Simulation summary

crystal; space group; case; method; remark; result; experiment
1T-HfS2; P-3m1; -; vdW-DF-C09; -; "elastic constant C33 53.37 GPa; elastic constant C44 16.45 GPa; Poisson's ratio (Voigt–Reuss–Hill average) 0.209"; -
tetragonal lithium metathioborate; I-42d; -; PBE; -; volume per atom 15.0 Å³/atom; -
HfSeTe; -; atomically thin sheet, biaxial in-plane strain ε = +1.2%; PBE; -; ionization potential (IP) 4.80 eV; -
InGa4N3Sb2; Cm; -; PBE; -; heat of formation -0.09 eV atom⁻¹; -
cubic ordered Sn0.5Si0.5O2; F-43m; -; PBEsol; doubtful; hole conductivity effective mass (directional harmonic mean) 2.526 m_0; -
cubic PtRbCsI6; F-43m; -; PBEsol; -; bulk modulus B 12 GPa; -
trigonal SnMnN2; P3m1; -; rev-vdW-DF2; -; net magnetic moment μ 0.59 Bohr magnetons per atom; -
Cd3Y2In3; P-6m2; -; r2SCAN; doubtful: it includes the strain energy of another functional's geometry; heat of formation -0.13 eV atom⁻¹; -
orthorhombic perovskite lanthanum chromite; -; -; PBE+U; -; volume per atom 12.3 Å³/atom; volume 11.71 Å³/atom (diffraction)
cubic Cu2Ru; Fm-3m; keeping the CoCu2 lattice; PBE; -; "mean magnitude of the group velocity on the Fermi surface 2.613 10⁵ m/s; elastic constant C11 202.7 GPa; elastic constant C12 213.2 GPa; elastic constant C44 -22.75 GPa; maximum spin magnetic moment on a single atom 1.317 μ_B"; -
tetragonal ordered TlCl0.5Br0.5; P4mm; -; LDA; -; volume per atom 26.5 Å³/atom; -
Pd3Bi2AlCl2; I-4m2; at 1 GPa; PBE+D3(BJ); -; "lattice constant a 3.604 Å; length of lattice vector c 26.23 Å; D_calc 8.137 g/cm³; ⟨d_NN⟩ 2.691 Å; minimum distance from Cl to its nearest neighbors 2.765 Å; longest Cl–X distance (X = first-shell neighbor) 2.765 Å"; -
orthorhombic FeCuC; Fdd2; -; PBE; -; maximum spin magnetic moment on a single atom 0.000 μ_B; -
α-cesium chloride; -; +1% (001) biaxial strain; LDA; without LO-TO splitting; highest-frequency Γ mode without LO–TO splitting 108 1/cm; CsCl (Pm-3m): highest zone-centre phonon 101 cm⁻¹ (film, far-infrared transmission)
rhombohedral LiICl2; R-3m; -; SCAN; -; heat of formation -0.95 eV atom⁻¹; -
rhombohedral TiMg2SiO6; R3; -0.8% (10-10) biaxial strain; mBJ; doubtful; electron band mass 3.76 m_0; -
GeSi5C6; P3m1; on the lattice of SnSi5C6; HSE06@PBE; -; theoretical direct gap E_g,dir 4.134 eV; -
InSbSeTe2; -; atomically thin sheet; PET-OMAD-S (machine-learned potential); -; heat of formation -0.23 eV atom⁻¹; -
cubic bismuth antimonide; Fm-3m; -; TPSS; -; heat of formation 0.03 eV atom⁻¹; -
tetragonal SnTiSr2O6; P4/m; keeping the Sr2HfSnO6 lattice; PW91; -; hole conductivity effective mass (directional harmonic mean) 1.171 m_0; -
tetragonal Sn4NbSc; I422; +1.5% (110) biaxial strain; PBEsol; -; "lattice constant a 7.031 Å; length of lattice vector c 5.675 Å; D_calc 7.255 g/cm³; ⟨d_NN⟩ 2.933 Å; minimum distance from Sn to its nearest neighbors 2.963 Å; longest Sn–X distance (X = first-shell neighbor) 3.756 Å"; -
tetragonal copper indium diselenide; I41/amd; -; PBEsol; -; volume per atom 19.9 Å³/atom; CuInSe2 (I-42d): volume 24.24 Å³/atom (diffraction)
orthorhombic ordered Sn0.25Si0.75; Cmcm; -; r2SCAN; -; "shear sound speed (polycrystalline) 3.835 km s⁻¹; Debye characteristic temperature from elastic data 441.8 K"; -
rhombohedral sodium hydroxide; R3m; -; r2SCAN+D4; -; energy difference ΔE with respect to the P21/m phase 36.93 meV per atom; -